First-principles data

## ScCu2InO4 in P-3m1
GGA-PBE results
V/N: 13.6 Å³ per atom

## Ge2SnTiO6 in P4/mmm
GGA-PBEsol results
V/N: 12.1 Å³ per atom

## AgCl in P63/mmc
r2SCAN+D3(BJ) results
V/N: 24.7 Å³ per atom
lab value: AgCl (Fm-3m): volume 21.33 Å³/atom (diffraction)

## Al3B5As8 in Cm, +2% biaxial strain in the (010) plane
LDA results
V/N: 17.3 Å³ per atom

## B2 PtSc in Pm-3m
GGA-PBE results
V/N: 18.0 Å³ per atom
lab value: volume 17.45 Å³/atom (diffraction)

## Zn2Hg2SnS5 in Imm2
MACE-MPA-0 (machine-learned potential) results
V/N: 24.9 Å³ per atom

## SnAuPt2 in Fm-3m
GGA-PBE results
V/N: 17.6 Å³ per atom

## PtCoFe2B2 in Fmm2
MACE-MPA-0 (machine-learned potential) results
V/N: 9.8 Å³ per atom